Calculated properties

formula  space group  system  functional  remark  result  experiment
LiCuGa2Se4  No. 82  Sn(Ga) (site 2 of 2), 1/8 substitution  optB88-vdW  -  theoretical width of the largest electronic gap close to EF 0.292 eV; theoretical energy gap between occupied and unoccupied states 0.000 eV  -
TaWMo  Fmm2  (010) surface, 4.5 Å film  GGA-PBEsol  -  work function Φ 4.7 eV  -
zinc-blende CdTe  F-43m  -  GGA-PBEsol  -  conduction-band effective mass 0.04 m_0  electron mass 0.1 m_e (zincblende, 300 K)
rhombohedral molybdenum disulfide  -  2D slab, 1 ML  rev-vdW-DF2  -  conduction band minimum below the vacuum level 4.2 eV  MoS2 (P63/mmc): electron affinity 4 eV
tetragonal ZrOS  P4/nmm  neutral H interstitial, 48-atom cell, from the pure elements  GGA-PBEsol  doubtful: it includes the strain energy of another functional's geometry  E_f 1.7 eV  -
La3Sn  No. 221  -  GGA-PBE  -  lattice parameter a 5.050 angstrom; density 6.905 g/cm^3; ⟨dNN⟩ 3.571 angstrom; minimum interatomic distance 3.571 angstrom  a = 5.125 Å (diffraction)
SrCu2Sb2  No. 129  -  GGA-PBEsol  -  V/N 22 Å³ per atom  -
Cd5S2Se2Te  Imm2  (100) surface, 4.3 Å film  rev-vdW-DF2  doubtful: it includes the strain energy of another functional's geometry  γ_surf 0.4 J/m²  -